Within DFT-LDA, In2TlRbCl4 (P2/m) (remark: without LO-TO splitting) is found to have a maximum zone-center phonon frequency (no LO-TO splitting) of 161 cm⁻¹.

Within Stillinger-Weber (force field), ordered Hg0.5Cd0.5Se (P3m1) (remark: without LO-TO splitting) is found to have a maximum zone-center phonon frequency (no LO-TO splitting) of 254 cm⁻¹.

Ca4PbTe5 (I4/mmm) (+3.6% shear strain between [100] and [001]) was studied in PET-OMAD-S (machine-learned potential) (remark: without LO-TO splitting), where its maximum zone-center phonon frequency (no LO-TO splitting) equals 186 cm⁻¹.

In experiments on CrSi2 (P6222), the highest zone-centre phonon is 456 cm⁻¹ (the highest Raman-active mode, at 295 K, by Raman spectroscopy, on a single crystal). Within GAM, CrSi2 (Fddd) (remark: without LO-TO splitting) is found to have a maximum zone-center phonon frequency (no LO-TO splitting) of 573 cm⁻¹.

Sn2Zr (Cmcm) was studied in r2SCAN meta-GGA (remark: without LO-TO splitting), where its maximum zone-center phonon frequency (no LO-TO splitting) equals 195 cm⁻¹.

ordered GaP0.25As0.5Sb0.25 (P-4m2) was studied in DFT-LDA (remark: without LO-TO splitting), where its maximum zone-center phonon frequency (no LO-TO splitting) equals 351 cm⁻¹.

Within PET-MAD-S 1.6 (machine-learned potential), Zn2Cu3Y (Cmmm) (remark: without LO-TO splitting) is found to have a maximum zone-center phonon frequency (no LO-TO splitting) of 258 cm⁻¹.

Ag2ScSi2 (I4/mmm) (with the lattice vectors of EuAg2Si2) was studied in GGA-PBEsol (remark: without LO-TO splitting), where its maximum zone-center phonon frequency (no LO-TO splitting) equals 483 cm⁻¹.

Within PET-OMAD-S (machine-learned potential), MoNbTi2N2 (Imm2) (remark: without LO-TO splitting) is found to have a maximum zone-center phonon frequency (no LO-TO splitting) of 674 cm⁻¹.

ZrHgF6 (R-3) was studied in r2SCAN meta-GGA (remark: doubtful: it relaxed to a cell whose proportions differ from the given one's by over 8%; without LO-TO splitting), where its maximum zone-center phonon frequency (no LO-TO splitting) equals 607 cm⁻¹.

Within PET-OMAD-S (machine-learned potential), AuInSn (P4/nmm) (remark: without LO-TO splitting) is found to have a maximum zone-center phonon frequency (no LO-TO splitting) of 157 cm⁻¹.

Ga2Al3P2Sb3 (R3m) was studied in r2SCAN meta-GGA (remark: without LO-TO splitting), where its maximum zone-center phonon frequency (no LO-TO splitting) equals 386 cm⁻¹.